Calculated properties

## CuZrP₂ in P4/nmm, tetragonal
hybrid DFT (HSE06) results
volume: 15.0 Å³ per atom

## carbon tetrafluoride phase II, 2 GPa
DFT (LDA) results
volume: 10.0 Å³ per atom
lab value: CF4 (C2/c) at ambient pressure: volume 13.28 Å³/atom (diffraction)

## LaNiO₂ in P4/mmm, tetragonal, uniaxially strained by +1.6% along [001]
optPBE-vdW results
remark: doubtful
volume: 13.5 Å³ per atom

## 1T-Li₂NiO₂, parallel spins
SOGGA results
net magnetic moment: 0.40 μB per atom

## CoAgCu3 in R3m, -3% biaxial strain in the (0001) plane
BEEF-vdW results
density of states within about 0.2 eV of the Fermi level: 0.529 states/eV per atom
spin polarisation near the Fermi level: -44.16 %
largest spin moment on one atom: 1.698 μB
energy relative to the unstrained cell: 22.51 meV/atom
mean in-plane stress, positive in tension: -9.490 GPa

## In₂GaAl₂N₅ in I-4m2, tetragonal
hybrid DFT (HSE06) results
calculated band gap: 2.09 eV

## CdPbAs₂ in I-42d, tetragonal
DFT (r2SCAN) results
calculated band gap: 0.00 eV

## InAlTeSe₂ in Cm, monoclinic
r2SCAN+D3(BJ) results
mean electron effective mass: 0.19 electron masses